First-principles data

DFT-PBEsol predicts that hexagonal Gd2O3 (space group P-3m1) has an a of 3.705 Å, a cell length c of 5.835 Å, a theoretical density of 8.676 g/cc, an average nearest-neighbor distance ⟨dNN⟩ of 2.299 Å and a shortest interatomic distance of 2.229 Å. In the lab, Gd2O3 (phase not stated) shows a density of 7.41 g/cm³ (theoretical density).

DFT (r2SCAN) gives Te substituting for Cl (site 2 of 2) in K4Na4AsPCl2 (space group Pm) (1 in 4) an a of 8.330 Å, a cell parameter along the b axis of 4.751 Å, a cell length c of 9.029 Å, an average distance from the impurity site to the 9 nearest atoms of 3.376 Å and a volumetric strain based on volume per atom of 2.548 %.

rev-vdW-DF2 predicts that ordered MoSe0.5Te1.5 (space group P-3m1, trigonal) has an a of 3.476 Å and a cell length c of 27.63 Å.

DFT (r2SCAN) predicts that ThTi2O6 (space group C2/c) has an a of 10.82 Å, a cell parameter along the b axis of 8.594 Å, a cell length c of 5.199 Å and an angle between the a and c axes of the conventional cell of 115.1 deg. Experiment gives it a = 10.799, b = 8.57, c = 5.192 Å (single crystal, single-crystal XRD, on the paper's own axes).

DFT (r2SCAN) gives the cesium silver fluoride CsAgF3 (space group I4/mcm, tetragonal) an a of 6.349 Å, a cell length c of 8.705 Å, a theoretical density of 5.636 g/cc, an average nearest-neighbor distance ⟨dNN⟩ of 2.318 Å and a shortest interatomic distance of 2.095 Å. In experiments on it, a = 6.489, c = 8.52 Å (powder, X-ray diffraction).

DFT-PBEsol predicts that Al substituting for Si in ZrBeSi (space group P63/mmc) (1 in 8) has an a of 3.749 Å, a cell length c of 7.103 Å, an average distance from the impurity site to the 3 nearest atoms of 2.208 Å and a volumetric strain based on volume per atom of 1.149 %.

r²SCAN+D3(BJ) predicts that Hf3S5Se (space group P3m1) has an a of 3.641 Å and a cell length c of 17.77 Å.

DFT-PBEsol gives substitutional Fe on the Ni site (Fe_Ni) in NiAs-type NiSb (Fe doping level: 12.5%) an a of 3.907 Å, a cell length c of 5.061 Å, an average distance from the impurity site to the 8 nearest atoms of 2.558 Å and a volumetric strain based on volume per atom of -0.555 %.

DFT (r2SCAN) gives substitutional Cl on the Se site (Cl_Se) in molybdenum indium selenide Mo3InSe3 (space group P6_3/m, hexagonal) (Cl doping level: 16.7%) an a of 9.030 Å, a cell length c of 4.487 Å, an average distance from the impurity site to the 4 nearest atoms of 2.650 Å and a volumetric strain based on volume per atom of -0.089 %.

DFT (r2SCAN) gives the scandium indium gallium nitride Sc3InGa2N6 (space group Cm, monoclinic) an a of 16.17 Å, a cell parameter along the b axis of 3.149 Å and a cell length c of 5.466 Å.

DFT-PBEsol gives hübnerite (MnWO4) an a of 4.733 Å, a cell parameter along the b axis of 5.712 Å, a cell length c of 4.983 Å, a theoretical density of 7.466 g/cc, an average nearest-neighbor distance ⟨dNN⟩ of 1.897 Å and an angle between the a and c axes of the conventional cell of 91.17 deg. When MnWO4 (P2/c) is measured, a = 4.83, b = 5.76, c = 4.998 Å (300 K, neutron powder diffraction, on the paper's own axes) and the density is 7.15 g/cm³ (huebnerite).

DFT-PBEsol predicts that Nb substituting for Ti (site 1 of 2) in ScTi3N4 (space group R-3m) (16.7% Nb) has an a of 3.023 Å, a cell length c of 29.81 Å, an average distance from the impurity site to the 6 nearest atoms of 2.186 Å and a volumetric strain based on volume per atom of 1.568 %.

DFT-PBEsol gives substitutional Sr on the Rb site (Sr_Rb) (next to 4 As, 4 Ca, 4 Rb and 2 Sb) in Rb2Ca2AsSb (space group P4mm, tetragonal) (biaxial ε∥ = +1.5% on (001), doping level 1/8) an a of 5.292 Å, a cell length c of 7.997 Å, an average distance from the impurity site to the 14 nearest atoms of 4.025 Å and a volumetric strain based on volume per atom of -0.649 %.

DFT-PBEsol predicts that ZrHfCN (space group P4/mmm, tetragonal) has an a of 3.239 Å and a cell length c of 4.579 Å.

DFT-PBE predicts that the potassium sulfide KS (space group P-62m, hexagonal) has an a of 8.583 Å, a cell length c of 5.924 Å, a theoretical density of 1.876 g/cc, an average nearest-neighbor distance ⟨dNN⟩ of 2.675 Å and a nearest-neighbor distance averaged over S atoms of 2.141 Å. Measurements on it find a = 8.49, c = 5.84 Å (Na2O2 type, X-ray diffraction) and a density of 1.973 g/cm³.

rev-vdW-DF2 gives As substituting for Se (next to 3 Nb) in NbWSe2Te2 (space group P3m1) (25% As) an a of 3.479 Å, a cell length c of 13.46 Å and a volumetric strain based on volume per atom of -0.165 %.

DFT-PBEsol predicts that substitutional Nb on the Ta site (Nb_Ta) in tantalum tungsten silicide TaWSi4 (space group Cmmm, orthorhombic) (site fraction 1/6) has an a of 4.568 Å, a cell parameter along the b axis of 7.975 Å, a cell length c of 4.563 Å, an average distance from the impurity site to the 10 nearest atoms of 2.643 Å and a volumetric strain based on volume per atom of 0.028 %.

DFT-PBE predicts that ordered Cs0.25K0.75Cl (space group Pm-3m, cubic) has an a of 6.595 Å.

DFT (r2SCAN) gives CsAuO (space group I4/mmm) an a of 10.22 Å and a cell length c of 6.210 Å. In the lab, it shows a = 10.16, c = 6.17 Å (diffraction).

DFT-PBEsol predicts that substitutional N on the O site (N_O) (site 3 of 6) in magnesium zinc oxide MgZn2O3 (space group P3m1, trigonal) (N doping level: 5.56%) has an a of 3.253 Å, a cell length c of 15.55 Å, an average distance from the impurity site to the 4 nearest atoms of 1.962 Å and a volumetric strain based on volume per atom of 0.098 %.

PBE+D3(BJ) predicts that substitutional As on the Te site (As_Te) (site 1 of 2) in Pt3Se4Te2 (space group P3m1, trigonal) (site fraction 1/8) has an a of 3.860 Å, a cell length c of 14.56 Å, an average distance from the impurity site to the 3 nearest atoms of 2.524 Å and a volumetric strain based on volume per atom of -1.048 %.

PBE+D3(BJ) gives Se (space group P3_121, trigonal) an a of 4.048 Å and a cell length c of 5.130 Å. As measured, it has a = 4.366, c = 4.954 Å (gray hexagonal).

DFT-PBEsol gives ThCr2Si2-type SrCo2P2 an a of 3.739 Å, a cell length c of 11.44 Å, a theoretical density of 5.552 g/cc, an average nearest-neighbor distance ⟨dNN⟩ of 2.386 Å and a shortest interatomic distance of 2.196 Å. Measurements on it find a = 3.794, c = 11.612 Å (uncollapsed tetragonal ThCr2Si2-type, 300 K, single crystal XRD).

PBE+D3(BJ) predicts that substitutional Ta on the Mo site (Ta_Mo) in molybdenum selenide MoSe2 (space group P6_3/mmc, hexagonal) (biaxial ε∥ = -2% on (0001), doping level 1/8) has an a of 3.213 Å, a cell length c of 12.79 Å, an average distance from the impurity site to the 6 nearest atoms of 2.545 Å and a volumetric strain based on volume per atom of -0.254 %.

DFT-PBEsol gives W substituting for Hf in HfZr3C4 (space group Pm-3m) (1 in 4) an a of 4.633 Å, an average distance from the impurity site to the 6 nearest atoms of 2.247 Å and a volumetric strain based on volume per atom of -1.407 %.

r²SCAN+rVV10 gives Cl substituting for Se (site 6 of 6) in SnGe7Se8 (space group Cm) (1 in 16) an a of 9.041 Å, a cell parameter along the b axis of 7.651 Å, a cell length c of 11.03 Å, an average distance from the impurity site to the 3 nearest atoms of 2.857 Å and a volumetric strain based on volume per atom of -0.979 %.

DFT (r2SCAN) predicts that RbAu (space group Pm-3m) has an a of 4.099 Å. As measured, it has a = 4.093 Å (CsCl type).

DFT (LDA) predicts that the tantalum molybdenum nitride TaMoN2 (space group P-3m1, trigonal) has an a of 2.849 Å, a cell length c of 5.694 Å, a theoretical density of 12.65 g/cc, an average nearest-neighbor distance ⟨dNN⟩ of 2.171 Å and a shortest interatomic distance of 2.167 Å.

DFT-PBEsol predicts that Hf2CSi (space group Pmn21) has an a of 3.197 Å, a cell parameter along the b axis of 7.077 Å, a cell length c of 5.454 Å, a theoretical density of 10.69 g/cc, an average nearest-neighbor distance ⟨dNN⟩ of 2.348 Å and a shortest interatomic distance of 2.209 Å.

DFT-PBE predicts that Ga2AlInO6 (space group R3) has an a of 5.143 Å and a cell length c of 13.65 Å.

DFT-PBEsol gives substitutional P on the O site (P_O) (next to 1 Cu and 3 Ga) in indium copper gallium oxide InCuGa2O4 (space group P-6m2, hexagonal) (site fraction 1/16) an a of 3.009 Å, a cell length c of 12.48 Å, an average distance from the impurity site to the 4 nearest atoms of 2.210 Å and a volumetric strain based on volume per atom of 4.014 %.

DFT-PBE predicts that Ga substituting for Ge (site 6 of 9) in Ge3Si (space group Cm) (11.1% Ga) has an a of 13.32 Å, a cell parameter along the b axis of 3.996 Å, a cell length c of 11.44 Å, an average distance from the impurity site to the 4 nearest atoms of 2.479 Å and a volumetric strain based on volume per atom of 0.266 %.